L21 Ni2TiGa | r2SCAN-L | formation energy per atom -0.51 eV atom⁻¹; vs expt.: formation enthalpy = -170 kJ/mol (give or take 0.023, by high-temperature direct reaction calorimetry)
CsAg5Te3 [P42/mnm, No. 136] | GGA-PBE | formation energy per atom -0.30 eV atom⁻¹
α-manganese arsenide | LAK | formation energy per atom -0.34 eV atom⁻¹; vs expt.: formation enthalpy = -57.3 kJ/mol (kaneite, single crystal, 298.15 K)
L21 Ru2MnSi | HSE | formation energy per atom -0.62 eV atom⁻¹
Heusler Co2FeGe [Fm-3m, No. 225] | PBE+D3 | formation energy per atom -0.20 eV atom⁻¹; vs expt.: formation enthalpy = -46.39 kJ/mol, or -0.1202 eV/atom (powder, 298 K, high-temperature direct synthesis calorimetry)
BaPd(IO3)4 [P1, No. 1] | r2SCAN+D3 | formation energy per atom -0.76 eV atom⁻¹
rock salt lanthanum antimonide [Fm-3m, No. 225] | HSE06+D3 | formation energy per atom -1.50 eV atom⁻¹; vs expt.: formation enthalpy = -261.1 kJ/mol (300 K, direct-reaction isoperibol calorimetry)
Ba3Bi2TeO9 [P-3c1, No. 165] | GGA-PBE | formation energy per atom -1.90 eV atom⁻¹
B1 silver chloride | r2SCAN0 | formation energy per atom -0.76 eV atom⁻¹; vs expt.: formation enthalpy = -127 kJ/mol (cubic, 298 K)
sulvanite Cu3VS4 | HSE06+D3 | formation energy per atom -0.60 eV atom⁻¹
FeB-type YNi | HSE | formation energy per atom -0.39 eV atom⁻¹
Ti2AlN [P63/mmc, No. 194] | rev-vdW-DF2 | formation energy per atom -1.27 eV atom⁻¹